Computed values

fluorite-type PtAl2 ((110)-plane biaxial strain: +2.4%) was studied in GGA-PBEsol, where its density of states N(E) averaged over approximately EF ± 0.2 eV equals 0.398 states/eV per atom, its ⟨vF⟩ equals 9.709 10⁵ m/s, its unscreened plasma energy averaged over polarisation directions equals 7.895 eV, its direction-averaged ρλ equals 8.256 10⁻¹⁶ Ω m², its ΔE vs. the undeformed cell equals 9.186 meV/atom and its mean in-plane normal stress in the tension-positive convention equals 3.069 GPa.
ZrC2 (space group P6/mmm, No. 191) (in the unit cell of ZrB2) was studied in r²SCAN, where its density of states N(E) averaged over approximately EF ± 0.2 eV equals 0.307 states/eV per atom, its ⟨vF⟩ equals 8.363 10⁵ m/s, its unscreened plasma energy averaged over polarisation directions equals 8.014 eV, its ħω_p,ab equals 8.469 eV, its intraband plasma energy for polarisation parallel to the c axis equals 7.018 eV and its direction-averaged ρλ equals 7.284 10⁻¹⁶ Ω m².
B1 NbC (pressurized to 7.5 GPa) was studied in GGA-PBEsol, where its density of states N(E) averaged over approximately EF ± 0.2 eV equals 0.352 states/eV per atom, its ⟨vF⟩ equals 8.356 10⁵ m/s, its Voigt–Reuss–Hill shear modulus equals 225.8 GPa, its VRH Young's modulus equals 558.4 GPa, its single-crystal elastic constant C11 equals 789.7 GPa and its single-crystal elastic constant C12 equals 134.8 GPa. Measurements on NbC (Fm-3m) at ambient pressure find a shear modulus of 182 GPa and a Young's modulus of 580 GPa. Measurements on NbC (rock salt, Fm-3m) at ambient pressure find a C11 of 620 GPa (single crystal) and a C12 of 200 GPa (single crystal).
Within GGA-PBE, TaIrCu2 (space group P4/mmm, No. 123) is found to have a density of states N(E) averaged over approximately EF ± 0.2 eV of 0.946 states/eV per atom and a ⟨vF⟩ of 3.477 10⁵ m/s.
Within r²SCAN+rVV10, NbRuRhAl (space group P4mm, No. 99) is found to have a density of states N(E) averaged over approximately EF ± 0.2 eV of 0.596 states/eV per atom and a ⟨vF⟩ of 4.317 10⁵ m/s.
hcp Y (space group P6_3/mmc, No. 194) (pressurized to 3 GPa) was studied in r²SCAN, where its density of states N(E) averaged over approximately EF ± 0.2 eV equals 1.780 states/eV per atom, its ⟨vF⟩ equals 2.949 10⁵ m/s, its unscreened plasma energy averaged over polarisation directions equals 4.192 eV, its ħω_p,ab equals 3.442 eV, its intraband plasma energy for polarisation parallel to the c axis equals 5.389 eV and its direction-averaged ρλ equals 10.25 10⁻¹⁶ Ω m².
RuRhAgCu (space group F-43m) (on the lattice of RuRhAgAl) was studied in GGA-PBEsol, where its density of states N(E) averaged over approximately EF ± 0.2 eV equals 1.448 states/eV per atom, its ⟨vF⟩ equals 2.288 10⁵ m/s, its spin polarisation of the electronic states near the Fermi level equals 27.03 % and its largest on-site spin moment equals 0.844 Bohr magnetons.
VPdSi (space group P4/nmm, No. 129) (in the unit cell of TiPdSi) was studied in GGA-PBEsol, where its density of states N(E) averaged over approximately EF ± 0.2 eV equals 1.026 states/eV per atom, its unscreened plasma energy averaged over polarisation directions equals 3.870 eV, its ħω_p,ab equals 4.507 eV, its intraband plasma energy for polarisation parallel to the c axis equals 2.076 eV, its direction-averaged ρλ equals 10.19 10⁻¹⁶ Ω m² and its in-plane ρλ product equals 7.738 10⁻¹⁶ Ω m².
Within r²SCAN, Ca3GeN (space group Pm-3m) is found to have a density of states N(E) averaged over approximately EF ± 0.2 eV of 0.712 states/eV per atom, a Voigt–Reuss–Hill shear modulus of 40.47 GPa, a VRH Young's modulus of 99.40 GPa, a single-crystal elastic constant C11 of 105.7 GPa, a single-crystal elastic constant C12 of 38.52 GPa and a single-crystal elastic constant C44 of 45.83 GPa.
Within vdW-DF, B2 NiAl is found to have a density of states N(E) averaged over approximately EF ± 0.2 eV of 0.434 states/eV per atom and a ⟨vF⟩ of 7.088 10⁵ m/s.
Within GGA-PBEsol, L12 ScAl3 is found to have a density of states N(E) averaged over approximately EF ± 0.2 eV of 0.316 states/eV per atom, a Voigt–Reuss–Hill shear modulus of 73.42 GPa, a VRH Young's modulus of 173.9 GPa, a single-crystal elastic constant C11 of 185.2 GPa, a single-crystal elastic constant C12 of 45.15 GPa and a single-crystal elastic constant C44 of 75.76 GPa. Experimentally, it has a shear modulus of 68 GPa and a Young's modulus of 166 GPa (295 K).
Within r²SCAN, Rb (space group Im-3m, No. 229) (pressurized to 3 GPa) is found to have a density of states N(E) averaged over approximately EF ± 0.2 eV of 0.852 states/eV per atom, a ⟨vF⟩ of 6.689 10⁵ m/s, an unscreened plasma energy averaged over polarisation directions of 4.240 eV and a direction-averaged ρλ of 19.01 10⁻¹⁶ Ω m². Experimentally, Rb (Im-3m) at ambient pressure has a plasma energy of 3.65 eV (from optical plasma edge, core polarisation neglected).
NiCuSn2 (space group P-3m1, No. 164) (in the unit cell of AuCuSn2) was studied in GGA-PBE, where its density of states N(E) averaged over approximately EF ± 0.2 eV equals 0.573 states/eV per atom and its ⟨vF⟩ equals 6.627 10⁵ m/s.
Within BLYP, MoRu2Al (space group P4/mmm, No. 123) (in the unit cell of TiRu2Al) is found to have a density of states N(E) averaged over approximately EF ± 0.2 eV of 0.643 states/eV per atom and a ⟨vF⟩ of 3.970 10⁵ m/s.
Within GGA-PBE, hcp Hf (space group P63/mmc) is found to have a density of states N(E) averaged over approximately EF ± 0.2 eV of 0.791 states/eV per atom and a ⟨vF⟩ of 4.003 10⁵ m/s.
Within GGA-PBEsol, fluorite-type PtGa2 is found to have a density of states N(E) averaged over approximately EF ± 0.2 eV of 0.378 states/eV per atom, a ⟨vF⟩ of 10.62 10⁵ m/s, a Voigt–Reuss–Hill shear modulus of 22.76 GPa, a VRH Young's modulus of 64.49 GPa, a single-crystal elastic constant C11 of 150.3 GPa and a single-crystal elastic constant C12 of 118.8 GPa.